DFT results

GFN1-xTB (tight binding) predicts that CSi$_{3}$ (space group P3m1) has a lowest zone-centre optic mode frequency (negative when imaginary) of 126.0 1/cm.
PBE+U predicts that HgFeF5 (space group C2/c) has a net magnetization of 0.00 μ_B/atom.
DFT (PBE) predicts that K$_{2}$BrI (space group P4/mmm) (remark: without LO-TO splitting) has a highest-frequency Γ mode without LO–TO splitting of 132 1/cm.
revPBE predicts that Zr$_{5}$C$_{2}$N$_{3}$ (space group C2/m) has a mean density of states in a window of roughly ±0.2 eV centred on E$_{F}$ of 0.280 states/eV per atom.
SevenNet-l3i5 (machine-learned potential) predicts that MgTiO3 (space group Pm-3m) has a modulus of rigidity (Hill average) of 82.87 GPa, a Hill-averaged Young's modulus of 216.2 GPa, an elastic stiffness coefficient c$_{11}$ of 341.2 GPa, an elastic stiffness coefficient c$_{12}$ of 106.2 GPa, an elastic stiffness coefficient c$_{44}$ of 65.39 GPa and a ν$_{VRH}$ of 0.305.
rev-vdW-DF2 predicts that MoSnS$_{4}$ (space group P2/m) has an atomic volume of 20.6 A^3/atom.
DFT (PBEsol) predicts that Ti$_{3}$VSi$_{4}$ (space group Pmmm) has an enthalpy of formation of -0.55 eV atom⁻¹.
DFT (PBEsol) predicts that GeSi$_{2}$O$_{6}$ (space group C222) (biaxially strained by +1.2% in the (100) plane) has an atomic volume of 14.8 A^3/atom.
MS2 gives Ti$_{5}$C$_{2}$N$_{3}$ (space group R-3m) (biaxially strained by -3% in the (0001) plane) an atomic volume of 9.3 A^3/atom.
hybrid DFT (HSE06) gives an isolated sheet of BiScSb$_{2}$Se$_{2}$Te$_{4}$ (uniaxial strain of +3% parallel to the shortest primitive vector) (remark: doubtful) an IP of 5.84 eV.
PBE+U predicts that Fe$_{2}$Li$_{3}$Si$_{2}$O$_{8}$ (space group Pc) has a net magnetization of 0.07 μ_B/atom.
DFT (PBEsol) predicts that Pt$_{6}$NbTa (space group P4/mmm) (remark: doubtful: it includes the strain energy of another functional's geometry) has an enthalpy of formation of -0.53 eV atom⁻¹.
DFT (PBEsol) gives Li$_{3}$SbO$_{4}$ (space group Pmn2$_{1}$) an enthalpy of formation of -1.82 eV atom⁻¹.
DFT (r2SCAN) predicts that NbTaLi$_{2}$O$_{6}$ (space group R-3) (biaxially strained by +4.5% in the (0001) plane) (remark: doubtful) has a m$_{e}$* of 0.62 m0.
PET-OMat-S (machine-learned potential) gives Be$_{2}$KBO$_{3}$F$_{2}$ (space group R32) (at p = 15 GPa) an atomic volume of 8.8 A^3/atom. Experiment gives Be2KBO3F2 (R32) at ambient pressure a volume of 11.78 Å³/atom (diffraction).
DFT (PBEsol) predicts that Cd2TeSe (space group P-4m2) has a harmonic mean of the directional hole effective masses of 0.120 m0.